DFT results

r2SCAN predicts that InHg3RbCs [R3m, No. 160] has a net moment of 0.00 μB/atom.
PBE gives Ni12GeSi6 [R-3m, No. 166] a volume of 12.6 Å³/atom.
r2SCAN predicts that Fe4BN4 [I-4, No. 82] has an energy of formation of -0.14 eV/atom.
HSE06 predicts that elpasolite LaNaCs2F6 has a calculated band gap of 8.77 eV.
PBE predicts that Ti3Os2Cu4 [I4/mmm] has a volume of 13.8 Å³/atom.
r2SCAN predicts that ZnIrRuV [P4/nmm, No. 129] has a density of 12.73 g/cm³, an energy above competing phases of -44 meV/atom, a cohesive energy of 5.34 eV/atom and a states at Fermi level of 0.13 per eV per atom.
HSE06 predicts that Lu2GeO5 [Cmc2_1, No. 36] has an energy of formation of -2.89 eV/atom.
r2SCAN+rVV10 gives Ca2SrBr6 [Pbca, No. 61] a density of 3.93 g/cm³, an energy above competing phases of 15 meV/atom, a cohesive energy of 4.01 eV/atom and a states at Fermi level of 0.00 per eV per atom.
r2SCAN+rVV10 predicts that Hf2Br3Cl3 [Pmmn] has a density of 5.19 g/cm³, an energy above competing phases of 29 meV/atom and a cohesive energy of 4.47 eV/atom.
PBE gives Mg3TeO6 [R3, No. 146] a density of 4.48 g/cm³, an energy above competing phases of 17 meV/atom and a cohesive energy of 4.65 eV/atom. In experiments on Mg3TeO6 (rhombohedral Mg3TeO6 type, R-3), the density is 4.47 g/cm³ (X-ray density).
HSE06 predicts that Cr2Nb4O13 [C2/m] has a band gap by HSE06 of 3.07 eV.
r2SCAN+rVV10 gives NaKSb2S4 [P1, No. 1] a density of 3.48 g/cm³, an energy above competing phases of 47 meV/atom and a cohesive energy of 3.29 eV/atom.
HSE06 predicts that ScKO2 [R-3m, No. 166] has a calculated least direct gap of 5.89 eV.
r2SCAN gives Be2LiKAs2 [P4mm, No. 99] a density of 3.07 g/cm³, an energy above competing phases of 42 meV/atom and a cohesive energy of 3.16 eV/atom.
r2SCAN predicts that Mg2LiNaN2 [P4/nmm, No. 129] has a density of 2.42 g/cm³, an energy above competing phases of 110 meV/atom and a cohesive energy of 3.16 eV/atom.
PBE gives SiB2O5 [I-4, No. 82] a calculated least direct gap of 6.07 eV.
an optimally tuned hybrid (PBE-based) gives Al2Li2SeS3 [Pc, No. 7] a tuned share of exact exchange at short range of 42.3 % and a spread of the Wannier function that it's tuned on of 2.10 Å².
r2SCAN+rVV10 predicts that TaRb2Cl4F2 [C2/m, No. 12] has an energy of formation of -2.46 eV/atom.
HSE06 predicts that InTlS2-II has a calculated band gap of 1.23 eV. Measurements on InTlS2 (monoclinic layered, C2/c) find a band gap of 2.23 eV (300 K, optical measurements).
r2SCAN predicts that Sr2PCl [R-3m, No. 166] has a volume of 30.1 Å³/atom.
r2SCAN gives BaNiSi3 [I4mm] a calculated band gap of 0.00 eV.
r2SCAN predicts that double perovskite Ba2LiIO6 has a net moment of 0.00 μB/atom.
PBE predicts that MgRbP [P6_3/mmc, No. 194] has a net moment of 0.00 μB/atom.
PBE predicts that KPt2Te3 [R-3m] has a density of 7.12 g/cm³, an energy above competing phases of -38 meV/atom and a cohesive energy of 3.79 eV/atom.